compound, symmetry, system, measured, theory, remark, volume [Å³/atom]
Cd5Al3, Amm2, -1.5% biaxial strain in the (001) plane, -, DFT-PBEsol, "doubtful: the cells may differ in a second way, such as a distortion that only some of them made, so their differences needn't come from the stated change", 19.6
TaW₃S₆Te₂, P3m1, +0.75% uniaxial strain parallel to [11̄00], -, PBE+D3(BJ), -, 19.1
indium gallium aluminum phosphide (InGaAl₂P₄), Cm, -4.5% equibiaxial strain in (001), -, PET-OMat-S (machine-learned potential), -, 20.9
Y-Co compound YCo₅, P6/mmm, -, volume 14.02 Å³/atom (diffraction), DFT-PBEsol, -, 13.1
Cu2O, Pn-3m, -, volume 12.96 Å³/atom (diffraction), DFT-PBEsol, -, 12.6
LiCaAgAl, F-43m, at 7.5 GPa, -, DFT-PBE, -, 17.7
Li2Si, R-3m, -, -, DFT-PBEsol, -, 16.6
barium bismuth niobium oxide (Ba₂BiNbO₆), Amm2, -, -, DFT-PBEsol, -, 16.6